Calculated properties

Q: What does DFT-PBEsol give for NiCO3 (R-3c) (+2% uniaxial strain along [1-100], other dimensions held) (remark: not the ground state)?
A: The hole mass (harmonic mean over directions) is 1.864 m_e, the largest spin moment on one atom is 1.595 μB, the energy relative to the unstrained cell is 2.900 meV/atom and the uniaxial stress, positive in tension is 5.798 GPa.
When NiCO3 (R-3c) is measured, the ordered moment is 1.9 μB (for Ni, at 4.5 K, by neutron diffraction, on a powder).

Task: estimate the vdW-DF-cx result for orthorhombic SbInO3 (Pnma, orthorhombic).
Answer: hole mass (harmonic mean over directions) 1.923 m_e

Q: What does DFT (r2SCAN) give for rhombohedral Ca3SO6 (R-3, rhombohedral) (remark: doubtful)?
A: The hole mass (harmonic mean over directions) is 2.445 m_e.

Task: estimate the rev-vdW-DF2 result for trigonal Mg2In2Se3Te2 (P-3m1, trigonal) (using the Mg2In2S3Te2 cell parameters).
Answer: hole mass (harmonic mean over directions) 0.237 m_e